Calculated properties

According to r2SCAN, KLiFe₂O₄ (potassium lithium iron oxide) (Pc) has a calculated min. direct gap of 2.60 eV.
According to r²SCAN+rVV10, RbCu₂I₃ (rubidium copper iodide) (Pnma) has a crystal density of 4.99 g/cc, a decomposition energy (negative if stable) of 5 meV per atom and a cohesive energy of the solid of 2.94 eV atom⁻¹.
According to r2SCAN, MgCo2P2 (I4/mmm) has a volume per atom of 12.7 A^3/atom.
At the r²SCAN+U level, LiFe₃V₂O₈ (lithium iron vanadium oxide) (C2/m) shows a formation energy of -2.08 eV atom⁻¹.
At the a fit to the RPA's screening (on r²SCAN's bands) level, Ba2SbH (P4/nmm) shows a range-separation parameter μ of 1.14 Å⁻¹.
At the r²SCAN+rVV10 level, ClO₄SSc (Pnma) shows a formation energy of -2.32 eV atom⁻¹.
According to r²SCAN+U, NiFeO₂ (nickel iron oxide) (I4₁/amd) has a maximum local moment m_max of 3.37 Bohr magnetons, a magnetic polarization J of 0.60 T and a FM stabilisation energy against the most favourable competing order of -76 meV per magnetic atom.
According to r²SCAN+U, Fe₃MgO₁₀P₂ (P2₁/c) has a current spin polarization along the optimal direction of 0.0 %, a max. AM spin splitting of 0.00 eV, an average altermagnetic spin splitting of 0.000 eV and an energy gain of the most stable altermagnetic configuration over the lowest non-altermagnetic one of -6.5 meV per magnetic atom.
According to r2SCAN, VNi6Rh (Cmmm) has a calculated electronic band gap of 0.00 eV.
At the r²SCAN+rVV10 level, Cl₆Cu₂Hg₃S₂ (P1̄) shows a volume per atom of 25.3 A^3/atom.
At the PBE level, CaTiF₅ (calcium titanium fluoride) (C2/c) shows a crystal density of 2.82 g/cc, a decomposition energy (negative if stable) of 9 meV per atom and a cohesive energy of the solid of 5.44 eV atom⁻¹.
According to PBE, ZrTa8Se (P4/nmm) has a crystal density of 13.98 g/cc, a decomposition energy (negative if stable) of 59 meV per atom, a cohesive energy of the solid of 7.60 eV atom⁻¹ and an electronic density of states at the Fermi level N(EF) of 1.16 per eV per atom.
At the r2SCAN level, CsCrCl₃ (cesium chromium chloride) (C2/c) shows a crystal density of 3.39 g/cc, a decomposition energy (negative if stable) of -15 meV per atom and a cohesive energy of the solid of 3.44 eV atom⁻¹.
At the r2SCAN level, Cl₃Cr₄FSe₄ (R3m) shows a formation energy of -1.28 eV atom⁻¹.
According to derived from the RPA on formation and cohesion (on PBEsol's orbitals), the Sr-Ga compound Sr₂Ga₃ (Cmcm) has a compound E_f per Sr atom (RPA) of -1.23 eV.
At the HSE06 level, Mg₄N₂S (P2/m) shows a calculated electronic band gap of 0.26 eV.
According to r2SCAN, CsAuF₄ (cesium gold fluoride) (Immm) has a crystal density of 5.94 g/cc, a decomposition energy (negative if stable) of -111 meV per atom and a cohesive energy of the solid of 3.24 eV atom⁻¹.
According to r²SCAN+rVV10, vacancy-ordered double perovskite Rb2ZrCl6 (Fm-3m) has a formation energy of -2.35 eV atom⁻¹.
At the r2SCAN level, the Th-Rh compound Th₇Rh₃ (P6₃mc) shows a crystal density of 11.76 g/cc, a decomposition energy (negative if stable) of -9 meV per atom, a cohesive energy of the solid of 6.40 eV atom⁻¹ and an electronic density of states at the Fermi level N(EF) of 1.04 per eV per atom. When it is measured, the density is 11.71 g/cm³ (D10_2, X-ray diffraction).
At the G0W0 from r²SCAN level, CsRbSr₂F₆ (cesium rubidium strontium fluoride) (R3) shows a smallest vertical quasi-particle gap at the G₀W₀ level with an r²SCAN reference of 9.98 eV and a r2SCAN-based G0W0 direct–fundamental gap difference of 0.05 eV.
At the r²SCAN+rVV10 level, Li₂ZnCl₄ (lithium zinc chloride) (I4̄2m) shows a volume per atom of 22.3 A^3/atom. When Li2ZnCl4 (Fd-3m) is measured, the volume is 19.77 Å³/atom (diffraction).
According to HSE06, AsBeLiO₃ (P2₁) has a calculated min. direct gap of 6.08 eV, a crystal density of 3.28 g/cc and a decomposition energy (negative if stable) of 57 meV per atom.
At the r²SCAN+U level, O₂V(B) (C2/m) shows a volume per atom of 11.4 A^3/atom. When it is measured, the volume is 11.42 Å³/atom (diffraction).
According to GW (G0W0 from HSE06), Cs₂S (cesium sulfide) (P6₃/mmc) has a calculated electronic band gap of 4.36 eV.
At the PBE level, Fe2Cr3S6 (R-3) shows a crystal density of 4.48 g/cc, a decomposition energy (negative if stable) of 76 meV per atom, a cohesive energy of the solid of 4.25 eV atom⁻¹ and an electronic density of states at the Fermi level N(EF) of 0.37 per eV per atom.
At the r2SCAN level, CuVO₃ (copper vanadium oxide) (C2/m) (no spin) shows a formation energy of -1.87 eV atom⁻¹.
At the r²SCAN+rVV10 level, Rb₃W₂Br₉ (rubidium tungsten bromide) (R3m) shows a crystal density of 5.20 g/cc, a decomposition energy (negative if stable) of 24 meV per atom and a cohesive energy of the solid of 3.52 eV atom⁻¹.
According to r²SCAN+rVV10, CsVO2 (I-42d) has a crystal density of 4.93 g/cc, a decomposition energy (negative if stable) of 121 meV per atom, a cohesive energy of the solid of 5.10 eV atom⁻¹ and an electronic density of states at the Fermi level N(EF) of 0.06 per eV per atom.
At the HSE06 level, beta-Ni₂P₂Th shows a calculated electronic band gap of 0.00 eV.
According to r²SCAN+U, Cd₃Cr₂O₆ (cadmium chromium oxide) (C2/m) has a crystal density of 6.69 g/cc and a decomposition energy (negative if stable) of 119 meV per atom.
At the r²SCAN+rVV10 level, CaSb2Br2 (R-3m) shows a crystal density of 4.31 g/cc, a decomposition energy (negative if stable) of 40 meV per atom and a cohesive energy of the solid of 3.49 eV atom⁻¹.
According to rev-vdW-DF2, LiGaSe₂ (lithium gallium selenide) (Pmc2₁) has a formation energy of -0.89 eV atom⁻¹.